Calculated properties

r²SCAN gives cubic Co-Ir compound Co3Ir [Pm-3m] an average DOS within approximately ±0.4 eV of the Fermi level of 0.849 states/eV per atom, a spin polarization near the Fermi level of -54.65 % and a maximum site-projected spin moment of 2.083 μ_B.
rSCAN gives an atomically thin sheet of orthorhombic Cu2WS2Se2 [Fmm2] (2 layers) (remark: doubtful) a VBM depth below vacuum of 5.36 eV.
SevenNet-l3i5+D3(BJ) (machine-learned potential) predicts that orthorhombic magnesium zinc oxide MgZn2O3 (010) [Imm2] (14.7 Å film) has an E_surf of 1.21 J m-2.
Experiment gives undoped Cu2CdGeS4 (Pmn21) a band gap of 2.04 eV (powder, external quantum efficiency edge). HSEsol gives Br_S (site 2 of 3) in wurtzstannite Cu2CdGeS4 (12.5% Br) a computed largest energy gap near the Fermi level of 0.550 eV and a computed energy separation between the highest filled and lowest empty states of 0.000 eV.
PBEsol gives monoclinic Ga4AlAs2P2Sb [Cm] an average volume per atom of 22.7 Å3/atom.
PBE+D3(BJ) gives Cl substituting for S (site 3 of 6) in MoReS3Se [Pm] (8.33% Cl) an average distance from the dopant site to its 3 nearest neighbors of 2.680 angstrom.
LDA gives wurtzite MgTe (10-10) (12.0 Å film) a VBM depth below vacuum of 6.02 eV.
r²SCAN predicts that triclinic NaAg3Ge2S6 [P1] has a formation energy per atom of -0.47 eV per atom.
PBE predicts that Cl_O in rhombohedral ordered Mg0.5Zn0.5O [R-3m] (1 in 14) has a cell length a of 3.115 angstrom, a cell parameter along the c axis of 15.18 angstrom, an average distance from the dopant site to its 6 nearest neighbors of 2.454 angstrom and a volume change per atom of 7.454 %.
Measurements on Cr (Im-3m) find a work function of 4.5 eV (approximate). WC predicts that α-Cr (111) (8.9 Å film) has an E_vac − EF of 4.22 eV.
PBEsol gives orthorhombic palladium nickel germanide PdNiGe2 [Pmn21] an average volume per atom of 14.5 Å3/atom.
r²SCAN predicts that As_Si in alpha-SrSi2 (1 in 16) has a substitution energy E_sub of -0.21 eV.
PET-OMAD-S (machine-learned potential) predicts that the (11-20) surface of O3-NaCoO2 [R-3m] (7.3 Å film) has an E_surf of 1.79 J m-2.
PET-OMat-S (machine-learned potential) gives V_Ti^{0} in monoclinic titanium niobium molybdenum silicide TiNbMoSi6 [P2] (36-atom cell, from the pure elements) a formation energy of 3.73 eV.
PBE predicts that In_Mo in hexagonal titanium molybdenum nitride TiMoN2 [P63/mmc] (1 in 8) has an average DOS within approximately ±0.4 eV of the Fermi level of 0.536 states/eV per atom.
HSE06@PBE predicts that trigonal zirconium molybdenum oxide ZrMo2O8 [P-3m1] has a computed bandgap of 4.96 eV.
In experiments on undoped SnGa4Se7 (Pc), the band gap is 2.55 eV. LDA gives Sn_Se^{0} (site 6 of 7) in monoclinic tin gallium selenide SnGa4Se7 [Pc] (24-atom cell) a computed largest energy gap near the Fermi level of 0.305 eV and a computed energy separation between the highest filled and lowest empty states of 0.305 eV.
r²SCAN predicts that tetragonal Zr2SnGeO8 [I-42m] (remark: doubtful: it includes the strain energy of another functional's geometry) has a formation energy per atom of -2.74 eV per atom.
PET-OMAD-S+D3(BJ) (machine-learned potential) predicts that cubic magnesium phosphide Mg3P2 (111) [Pn-3m] (3.5 Å film) has an E_surf of 0.84 J m-2.
PBEsol gives Al_Ga^{0} in tetragonal ordered Al0.5Ga0.5F3 [P4/mmm] (32-atom cell) a computed largest energy gap near the Fermi level of 5.232 eV and a computed energy separation between the highest filled and lowest empty states of 5.232 eV.
PET-OMAD-S (machine-learned potential) gives orthorhombic Al3GaSb2As2 [Cmm2] a bulk modulus K of 57 GPa.
PBEsol predicts that V_As^{0} in CuPt-ordered GaAs0.5Sb0.5 (28-atom cell) has an average DOS within approximately ±0.4 eV of the Fermi level of 0.235 states/eV per atom.
r²SCAN gives a neutral As vacancy (next to 3 Al and 1 Ga) in GaAl2As3 [P3m1] (under +1% of biaxial strain in the (0001) plane ({111} on the underlying cubic axes), 54-atom cell) (remark: doubtful) a net μ_spin per cell of 0.500 μ_B and a maximum site-projected spin moment of 0.038 μ_B.
LDA gives a sheet of GeSSe [P3m1] (4 layers) (remark: doubtful) an E_vac − EF of 5.71 eV.
PBEsol gives Ba_La (6-fold site) in monoclinic La-Ag-Sn compound La3Ag4Sn4 [C2/m] (1 in 9) a substitution energy E_sub of 0.74 eV.
LDA gives orthorhombic Ge2N2O (010) [Cmc21] (8.8 Å film) a VBM depth below vacuum of 6.83 eV.
r²SCAN+D3(BJ) gives an atomically thin sheet of GeAsSe a VBM depth below vacuum of 5.93 eV.
PBE gives the (11-20) surface of NaBiSeTe [R3m] (4.4 Å film) an E_surf of 0.20 J m-2.
PBE predicts that V_S^{0} (site 3 of 4) in monoclinic ordered Si0.25Ge0.75S2 [C2] (24-atom cell) has an average outward relaxation of the first-neighbor shell around the defect of -0.325 angstrom and a maximum change in position of a host atom of 0.638 angstrom.
PBEsol gives Ti_Mn^{0} in cubic Ti-Mn-Co compound Ti2MnCo [Fm-3m] (32-atom cell) an average outward relaxation of the first-neighbor shell around the defect of 0.057 angstrom and a maximum change in position of a host atom of 0.057 angstrom.
RPBE predicts that H_i^{0} in hexagonal close-packed Rh (36-atom cell) has an average DOS within approximately ±0.4 eV of the Fermi level of 1.698 states/eV per atom.
r²SCAN predicts that orthorhombic ordered Sc0.5Al0.5N (010) [Pna21] (10.3 Å film) has a CBM depth below vacuum of 1.72 eV.